Simulation summary

Y₂ScTe₂ [P4/mbm, tetragonal] was studied in hybrid DFT (HSE06), where its calculated energy band gap equals 0.00 eV.
MgHf3Ru2 [P4/mmm] was studied in DFT (r2SCAN), where its calculated energy band gap equals 0.00 eV.
NaTl5I6 [C2/m] was studied in r²SCAN+rVV10, where its calculated energy band gap equals 2.53 eV.
Within DFT (r2SCAN), Ta6Nb3Au [P21/m] is found to have a calculated energy band gap of 0.00 eV.
FeNi₁₄Si [P4/mmm, tetragonal] was studied in hybrid DFT (HSE06), where its calculated energy band gap equals 0.00 eV.
Ge(N₂H₆)F₆·H₂O [Pnma, orthorhombic] was studied in r²SCAN+rVV10, where its calculated energy band gap equals 6.72 eV.
C₆H₆BrCuNO₄ [P2₁/c, monoclinic] was studied in hybrid DFT (HSE06), where its calculated energy band gap equals 3.39 eV.
Within DFT (r2SCAN), Rb₃Hg₂F₇ [I4/mmm, tetragonal] is found to have a calculated energy band gap of 1.81 eV.
KFe3(HPO4)2(H2PO4)F2 [C2/c] was studied in r²SCAN+U, where its calculated energy band gap equals 3.18 eV.
YCuSe₂ [P1, triclinic] was studied in hybrid DFT (HSE06), where its calculated energy band gap equals 1.52 eV.
LuCoO2 [R-3m] was studied in r²SCAN+U, where its calculated energy band gap equals 1.81 eV.
When Ca2Pb (Pnma) is measured, the band gap is 0.46 eV (temperature dependence of resistivity). Within hybrid DFT (HSE06), Ca₂Pb [Pnma, orthorhombic] is found to have a calculated energy band gap of 0.36 eV.